Q: What does r2SCAN give for Cs₂CoF₆ (cesium cobalt fluoride) in No. 225?
A: The mean atomic volume is 20 A^3/atom.
Measurements on it find a volume of 19.68 Å³/atom (diffraction).

Q: What does r2SCAN give for Lu2MgTiO6 in P21/c?
A: The mean atomic volume is 11 A^3/atom.

Q: What does r2SCAN give for CaZnNH in P3m1?
A: The mean atomic volume is 13 A^3/atom.

Task: estimate the r2SCAN result for LiScCuGa in F-43m.
Answer: mean atomic volume 15 A^3/atom

Q: What does r2SCAN give for LiTiVF₆ (lithium titanium vanadium fluoride) in No. 15?
A: The mean atomic volume is 11 A^3/atom.

Task: estimate the r2SCAN+rVV10 result for Hf3Zr2CoSb3 in P63/mcm.
Answer: mean atomic volume 20 A^3/atom

Task: estimate the r2SCAN+U+rVV10 result for CsVCl₃ (cesium vanadium chloride) in No. 194.
Answer: mean atomic volume 27 A^3/atom
Experimentally, CsVCl3 (P63/mmc) has a volume of 26.79 Å³/atom (diffraction).

Q: What does r2SCAN give for intermetallic ErRhZn in No. 62?
A: The mean atomic volume is 18 A^3/atom.

Q: What does r2SCAN+rVV10 give for Hf2IBr3 in Pmn21?
A: The mean atomic volume is 27 A^3/atom.

Task: estimate the rev-vdW-DF2 result for As2 O3 in No. 160.
Answer: mean atomic volume 18 A^3/atom
Measurements on As2 O3 (P21/c) find a volume of 15.41 Å³/atom (diffraction).

Task: estimate the r2SCAN+rVV10 result for C1 Li1 Mg1 N5 in No. 10.
Answer: mean atomic volume 11 A^3/atom

Task: estimate the r2SCAN result for LaCm₃O₆ in No. 156.
Answer: mean atomic volume 15 A^3/atom

Task: estimate the r2SCAN result for KMnS₂ (potassium manganese sulfide) in No. 15.
Answer: mean atomic volume 27 A^3/atom

Q: What does r2SCAN give for Rb₂LiCoF₆ (rubidium lithium cobalt fluoride) in No. 225?
A: The mean atomic volume is 14 A^3/atom.

Task: estimate the r2SCAN result for Lu6FeSb2 in P-62m.
Answer: mean atomic volume 25 A^3/atom
In the lab, it shows a volume of 24.87 Å³/atom (diffraction).

Task: estimate the PBE result for intermetallic Cs₃TlSn₄ in No. 40.
Answer: mean atomic volume 50 A^3/atom

Q: What does r2SCAN give for RbFe₂S₃ (rubidium iron sulfide) in No. 63?
A: The mean atomic volume is 24 A^3/atom.
In experiments on it, the volume is 23.52 Å³/atom (diffraction).

Task: estimate the r2SCAN+rVV10 result for KTaSe₃ (potassium tantalum selenide) in No. 186.
Answer: mean atomic volume 28 A^3/atom

Q: What does r2SCAN give for LiCuS (lithium copper sulfide) in No. 70?
A: The mean atomic volume is 17 A^3/atom.

Q: What does r2SCAN give for Ba₂TaMoO₆ (barium tantalum molybdenum oxide) in No. 123?
A: The mean atomic volume is 14 A^3/atom.

Task: estimate the r2SCAN+rVV10 result for SrGaCl (strontium gallium chloride) in No. 164.
Answer: mean atomic volume 28 A^3/atom

Task: estimate the r2SCAN+rVV10 result for intermetallic TiTa₂Tc in No. 99.
Answer: mean atomic volume 16 A^3/atom

Task: estimate the r2SCAN+U+rVV10 result for Al(OH)3 in R3c.
Answer: mean atomic volume 7 A^3/atom
Experimentally, Al(OH)3 (P21/c) has a volume of 7.39 Å³/atom (diffraction).

Task: estimate the r2SCAN+D4 result for Ge1 Te1 in No. 62.
Answer: mean atomic volume 28 A^3/atom
In the lab, Ge1 Te1 (Fm-3m) shows a volume of 27.27 Å³/atom (diffraction).